Calculated properties

HSE run on GaScCa2O5 [Ima2] finished: calculated least direct gap = 4.51 eV
r²SCAN run on Ni3Pt2 [P-1] finished: magnetic moment = 0.6 μB per atom
HSE run on ZnCuAgGeTe4 [I-4] finished: calculated band gap = 0.4 eV
r2SCAN+rVV10 run on Ga3BiTe2 [I4/mmm] finished: volume = 25 Å³ per atom
HSE run on Zn2TaN3 [Cmc21], no spin finished: calculated band gap = 0.1 eV; vs experimental value: Zn2TaN3 (alloy, P63mc): band gap 2.4 eV (film, UV-Vis absorption)
the study of doping limits (r2SCAN, against HSE06's band edges) run on Tm2RaO4 [Cmcm] finished: n-type doping limit below the conduction-band bottom = -0.01 eV, p-type doping limit above the valence-band top = 0.68 eV
r2SCAN+rVV10 run on Sc2O3 [R-3], spin-unpolarized finished: volume = 12 Å³ per atom; vs experimental value: Sc2O3 (Ia-3): volume 11.96 Å³/atom (diffraction)
r²SCAN run on Dy2Ir2Sn [P4/mbm], (100) surface finished: surface energy = 1.3 J/m²